DFT results

LDA+SOC predicts that Au3Ag5Sn8 (Pm) (remark: doubtful: it includes the strain energy of another functional's geometry) has a formation energy of -0.1 eV per atom.

SevenNet-0 (machine-learned potential) gives Zn2GaAl3O8 (Cm) (remark: without LO-TO splitting) a highest zone-center phonon frequency of 787 cm⁻¹.

GGA-PBE gives LuYIn2 (Fm-3m) a formation energy of -0.4 eV per atom.

GFN1-xTB (tight binding) predicts that Al3PAs2 (Imm2) has a volume of 22 Å³ per atom.

GGA-PBE predicts that ordered W0.5Mo0.5N (P-3m1) (at the lattice parameters of TaMoN2) has a computed band gap of 0.0 eV.

DFT-LDA gives beta-copper monochloride (+0.8% [1-100] uniaxial strain) a mean electron effective mass of 0.18 electron masses. As measured, unstrained CuCl (F-43m) has an electron mass of 0.5 m_e (quoted handbook value).

GW (G0W0 from PBE) gives BiSbS3 (R3m) (remark: doubtful: differences from other cells or methods may come from unequal k-meshes, smearings or other settings) a computed band gap of 0.6 eV.

GGA-PBEsol predicts that cubic CaVO3 has a density of 4.361 g/cm³, a mean distance to the nearest neighbour of 2.033 Å, a lattice constant a of 3.755 Å and a mean distance from the Ca site to its 4 nearest neighbours of 2.655 Å. Experiment gives CaVO3 (Pm-3m) a = 3.76 Å (cubic perovskite). Experiment gives CaVO3 (perovskite type, Pnma) a density of 4.291 g/cm³ (X-ray cell volume).